| crystal | space group | system | theory | remark | result | experiment |
|---|---|---|---|---|---|---|
| HfTiSi2 | Pmmm | - | PET-OMat-S (machine-learned potential) | - | frequency of the lowest Γ-point optical mode (negative values denote imaginary frequencies) -58.99 cm⁻¹ | - |
| Pt4SiGe3 | Pm | -1% biaxial strain in the (010) plane | MACE-MPA-0 (machine-learned potential) | - | E_strain 1.677 meV per atom; average in-plane normal stress (+ tensile, − compressive) -1.668 GPa | - |
| ordered Sn₁.₅Ge₀.₅C | I-4m2 | -1% [110] uniaxial strain | PET-OMAD-S (machine-learned potential) | - | cell volume per atom 19.4 Å³ per atom | - |
| BaSrMn₂O₆ | P-6m2 | moments aligned ferromagnetically | DFT-PBEsol | - | length of lattice vector a 5.550 angstrom; c 4.836 angstrom; mass density 5.546 g cm⁻³; nearest-neighbor distance averaged over all atoms 2.074 angstrom | - |
| beta-Pd₃Mg | - | - | PET-OMAD-S (machine-learned potential) | - | cell volume per atom 14.9 Å³ per atom | - |
| HfTi2GeO8 | Imm2 | - | PBE+U | - | direction-averaged hole mass m_h (harmonic mean) 1.936 m0 | - |
| MgCuO₂ | P-6m2 | (0001) plane strained biaxially by -1% | DFT-PBEsol | - | cell volume per atom 10.7 Å³ per atom | - |
| CsO | Immm | at 4 GPa | DFT-PBE | - | cell volume per atom 24.1 Å³ per atom | CsO (Immm) at ambient pressure: volume = 26.11 Å³/atom (diffraction) |
| Na2O | Fm-3m | +1.2% uniaxial strain along [111] | DFT (LDA) | - | frequency of the lowest Γ-point optical mode (negative values denote imaginary frequencies) 249.8 cm⁻¹; ⟨ε_∞⟩ 3.139; directionally averaged long-wavelength refractive index 1.772 | - |
| Ba2ZnTeO6 | Fm-3m | - | DFT-PBEsol | doubtful | computed electronic band gap 0.68 eV | Ba2ZnTeO6 (12-layer polytype, R-3m): band gap = 3.52 eV (powder, UV-visible absorption) |
| MoSSe | P-6m2 | (0001) plane strained biaxially by +1% | vdW-DF-C09 | - | direction-averaged hole mass m_h (harmonic mean) 0.775 m0; E_strain 2.824 meV per atom; average in-plane normal stress (+ tensile, − compressive) 2.359 GPa | - |
| SnTiSSe₃ | P3m1 | - | PBE+D3(BJ) | - | mean density of states in a window of roughly ±0.2 eV centred on E_F 0.162 states/eV per atom | - |
| Rb₃As₅O₉ | P31m | in the Cs₃As₅O₉ lattice | hybrid DFT (HSE06) | - | computed electronic band gap 4.23 eV | - |
| Ba3HfZr2O9 | Cmm2 | on the lattice of Ba3HfTi2O9 | DFT (r2SCAN) | - | CBM effective mass 0.47 m0 | - |
| RuMoSi₄ | Cmme | in the NbMoSi₄ lattice | DFT (r2SCAN) | - | mean density of states in a window of roughly ±0.4 eV centred on E_F 0.186 states/eV per atom | - |
| PbSi7 | Pm | - | PET-OMat-S (machine-learned potential) | - | cell volume per atom 22.5 Å³ per atom | - |
| Pb2CdSeTe2 | I4mm | +1% biaxial strain in the (001) plane | DFT-PBE | doubtful | mean density of states in a window of roughly ±0.2 eV centred on E_F 0.060 states/eV per atom | - |
| VWC₂ | Pmm2 | - | DFT (r2SCAN) | - | mean density of states in a window of roughly ±0.2 eV centred on E_F 0.729 states/eV per atom; mean Fermi speed 2.990 10⁵ m/s | - |
| zincblende AlSb | - | (111) plane strained biaxially by +1.5% | DFT-PBE | - | cell volume per atom 31.1 Å³ per atom | unstrained AlSb (F-43m): volume = 28.86 Å³/atom (diffraction) |
| ordered In₀.₅Ga₀.₅N | Cm | - | DFT-PBEsol | - | cell volume per atom 13.3 Å³ per atom | - |
| LaNiGa₂ | Cmmm | +2.4% [010] uniaxial strain | PET-OMat-S (machine-learned potential) | - | cell volume per atom 20.2 Å³ per atom | - |
| NiAl₄ | C2/m | at a pressure of 5 GPa | DFT (LDA) | - | cell volume per atom 13.6 Å³ per atom | - |
| MgB₂CGe | Pmn2₁ | - | PET-OMat-S (machine-learned potential) | - | frequency of the lowest Γ-point optical mode (negative values denote imaginary frequencies) -68.53 cm⁻¹ | - |
| wurtzite MgO | P6₃mc | at a pressure of 1.5 GPa | HSE06@PBE | - | computed electronic band gap 5.07 eV | MgO (rock salt, Fm-3m) at ambient pressure: band gap = 7.7 eV |
| Fe₄PtNi₅ | P2/m | (100) plane strained biaxially by -4.5% | EAM (force field) | - | E_strain 48.22 meV per atom; average in-plane normal stress (+ tensile, − compressive) -14.72 GPa | - |
| columbite TiO₂ | - | (010) plane strained biaxially by -1.5% | DFT-PBE | - | longest O bond length in the first coordination shell 2.130 angstrom; ε_zz (z normal to the (010) plane) 1.585 % | - |
| ordered W₀.₅Mo₀.₅Se₂ | P-3m1 | (0001) plane strained biaxially by +1% | PBE+D3(BJ) | - | length of lattice vector a 3.309 angstrom; c 25.38 angstrom; mass density 8.218 g cm⁻³; nearest-neighbor distance averaged over all atoms 2.536 angstrom; minimum first-shell coordination distance d_min of W 2.540 angstrom; longest W bond length in the first coordination shell 2.540 angstrom | - |
| I-AuBr | - | - | GW (G0W0@PBE) | - | computed electronic band gap 2.44 eV | - |
| orthorhombic InS | - | - | DFT (LDA) | - | modulus of rigidity (Hill average) 22.38 GPa; modulus of elasticity (Hill average) 56.33 GPa; ν (Hill average) 0.259; aggregate compressional wave velocity V_P 3.556 km s⁻¹; v_t (polycrystal) 2.029 km s⁻¹ | - |
| Ge₄Si₃C₃ | R3m | - | rev-vdW-DF2 | - | cell volume per atom 16.5 Å³ per atom | - |
| RuNiBi₂ | P-3m1 | (0001) plane strained biaxially by +1.6% | MACE-MPA-0 (machine-learned potential) | - | cell volume per atom 20.5 Å³ per atom | - |
| Mo₂Ru₃ | P-3m1 | at a pressure of 10 GPa | DFT (r2SCAN) | - | length of lattice vector a 2.703 angstrom; c 22.21 angstrom; mass density 11.70 g cm⁻³; nearest-neighbor distance averaged over all atoms 2.648 angstrom; minimum first-shell coordination distance d_min of Mo 2.673 angstrom; longest Mo bond length in the first coordination shell 2.900 angstrom | - |